First-principles data

| Formula | Space group | Case | Theory | Remark | Result | lab value |
|---|---|---|---|---|---|---|
| Pd2MnZn2O8 | C2/m, no. 12 | for T = 600 K | DFT-r2SCAN | - | phonon thermal conductivity 5.6 W/(m K); lattice thermal conductivity κl in the absence of isotopic disorder 5.7 W/(m K); lattice thermal conductivity including grain-boundary scattering (100 nm grains) 3.8 W/(m K); lattice component of thermal diffusivity 1.6 mm²/s; CV 3.50 MJ/(m³ K); heat-capacity-weighted anharmonic linewidth (% of frequency) 3.9 | - |
| RuZnLaSrO6 | Pc, no. 7 | for T = 300 K | DFT-r2SCAN | - | phonon thermal conductivity 3.0 W/(m K); lattice thermal conductivity κl in the absence of isotopic disorder 3.0 W/(m K); lattice thermal conductivity including grain-boundary scattering (100 nm grains) 2.2 W/(m K); lattice component of thermal diffusivity 1.1 mm²/s; CV 2.73 MJ/(m³ K); heat-capacity-weighted anharmonic linewidth (% of frequency) 3.2 | - |
| VGdO4 | P4/nbm, no. 125 | for T = 300 K | DFT-r2SCAN | - | lattice thermal conductivity κL in the a direction 6.1 W/(m K); lattice thermal conductivity along the b axis 6.1 W/(m K); phonon thermal conductivity parallel to c 7.6 W/(m K) | VGdO4 (I41/amd): thermal conductivity 8.5 W/(m K) (in the basal plane, 295 K, quasi-one-dimensional flash method), thermal conductivity 9.5 W/(m K) (single crystal, along c, undoped, approximate literature average) |
| GaGeMoO6 | P4_2nm, no. 102 | for T = 600 K | r2SCAN+U | - | phonon thermal conductivity 7.9 W/(m K); lattice thermal conductivity κl in the absence of isotopic disorder 8.0 W/(m K); lattice thermal conductivity including grain-boundary scattering (100 nm grains) 6.1 W/(m K); lattice component of thermal diffusivity 2.1 mm²/s; CV 3.72 MJ/(m³ K); heat-capacity-weighted anharmonic linewidth (% of frequency) 3.6 | - |
| AlFe4VSi2 | R-3m, no. 166 | for T = 300 K | DFT-r2SCAN | - | lattice thermal conductivity κL in the a direction 54 W/(m K); lattice thermal conductivity along the b axis 54 W/(m K); phonon thermal conductivity parallel to c 49 W/(m K) | - |
| FeMg2BiO6 | R3, no. 146 | for T = 600 K | r2SCAN+U | - | phonon thermal conductivity 4.1 W/(m K); lattice thermal conductivity κl in the absence of isotopic disorder 4.1 W/(m K); lattice thermal conductivity including grain-boundary scattering (100 nm grains) 2.8 W/(m K); lattice component of thermal diffusivity 1.2 mm²/s; CV 3.47 MJ/(m³ K); heat-capacity-weighted anharmonic linewidth (% of frequency) 3.3 | - |
| AlFeZnO4 | Imma, no. 74 | for T = 600 K | r2SCAN+U | - | phonon thermal conductivity 9.6 W/(m K); lattice thermal conductivity κl in the absence of isotopic disorder 9.7 W/(m K); lattice thermal conductivity including grain-boundary scattering (100 nm grains) 6.1 W/(m K); lattice component of thermal diffusivity 2.6 mm²/s; CV 3.76 MJ/(m³ K); heat-capacity-weighted anharmonic linewidth (% of frequency) 3.0 | - |
| ordered Sc0.125Al0.875N | Cm, no. 8 | for T = 600 K | DFT-r2SCAN | - | phonon thermal conductivity 42 W/(m K); lattice thermal conductivity κl in the absence of isotopic disorder 42 W/(m K); lattice thermal conductivity including grain-boundary scattering (100 nm grains) 23 W/(m K); lattice component of thermal diffusivity 13 mm²/s; CV 3.33 MJ/(m³ K); heat-capacity-weighted anharmonic linewidth (% of frequency) 0.63 | - |
| Mg7Ba6F26 | Immm, no. 71 | for T = 300 K | DFT-r2SCAN | - | phonon thermal conductivity 1.1 W/(m K); lattice thermal conductivity κl in the absence of isotopic disorder 1.1 W/(m K); lattice thermal conductivity including grain-boundary scattering (100 nm grains) 1.1 W/(m K); lattice component of thermal diffusivity 0.43 mm²/s; CV 2.61 MJ/(m³ K); heat-capacity-weighted anharmonic linewidth (% of frequency) 6.5 | - |
| GdPtSb | F-43m | at 600 K | DFT-r2SCAN | - | phonon thermal conductivity 1.9 W/(m K); lattice thermal conductivity κl in the absence of isotopic disorder 1.9 W/(m K); lattice thermal conductivity including grain-boundary scattering (100 nm grains) 1.4 W/(m K); lattice component of thermal diffusivity 1.1 mm²/s; CV 1.69 MJ/(m³ K); heat-capacity-weighted anharmonic linewidth (% of frequency) 3.3 | - |
| AuNa5O4 | C2/m, no. 12 | for T = 300 K | DFT-r2SCAN | - | lattice thermal conductivity κL in the a direction 7.1 W/(m K); lattice thermal conductivity along the b axis 6.0 W/(m K); phonon thermal conductivity parallel to c 7.3 W/(m K) | - |
| AlF3 | P4/nmm | at 600 K | DFT-r2SCAN | - | phonon thermal conductivity 3.3 W/(m K); lattice thermal conductivity κl in the absence of isotopic disorder 3.3 W/(m K); lattice thermal conductivity including grain-boundary scattering (100 nm grains) 3.2 W/(m K); lattice component of thermal diffusivity 1.0 mm²/s; CV 3.26 MJ/(m³ K); heat-capacity-weighted anharmonic linewidth (% of frequency) 4.6 | - |
| CsErCdTe3 | Cmcm | at 300 K | r2SCAN+rVV10 | - | phonon thermal conductivity 1.1 W/(m K); lattice thermal conductivity κl in the absence of isotopic disorder 1.1 W/(m K); lattice thermal conductivity including grain-boundary scattering (100 nm grains) 0.88 W/(m K); lattice component of thermal diffusivity 0.98 mm²/s; CV 1.12 MJ/(m³ K); heat-capacity-weighted anharmonic linewidth (% of frequency) 2.1 | - |
| Ag2MnInS4 | I-4 | at 300 K | DFT-r2SCAN | metallic, and in good metals electrons carry most of the heat; the lattice part leaves out scattering by electrons, so may be too high | phonon thermal conductivity 1.7 W/(m K); lattice thermal conductivity κl in the absence of isotopic disorder 1.7 W/(m K); lattice thermal conductivity including grain-boundary scattering (100 nm grains) 1.1 W/(m K); lattice component of thermal diffusivity 1.0 mm²/s; CV 1.67 MJ/(m³ K); heat-capacity-weighted anharmonic linewidth (% of frequency) 2.9 | - |
| V2CoBaO8 | P-3, no. 147 | for T = 600 K | r2SCAN+U | - | phonon thermal conductivity 1.7 W/(m K); lattice thermal conductivity κl in the absence of isotopic disorder 1.7 W/(m K); lattice thermal conductivity including grain-boundary scattering (100 nm grains) 1.5 W/(m K); lattice component of thermal diffusivity 0.60 mm²/s; CV 2.77 MJ/(m³ K); heat-capacity-weighted anharmonic linewidth (% of frequency) 5.4 | - |
| ScY2N3 | P-3m1, no. 164 | for T = 600 K | DFT-r2SCAN | - | phonon thermal conductivity 5.7 W/(m K); lattice thermal conductivity κl in the absence of isotopic disorder 5.7 W/(m K); lattice thermal conductivity including grain-boundary scattering (100 nm grains) 4.8 W/(m K); lattice component of thermal diffusivity 2.0 mm²/s; CV 2.89 MJ/(m³ K); heat-capacity-weighted anharmonic linewidth (% of frequency) 5.0 | - |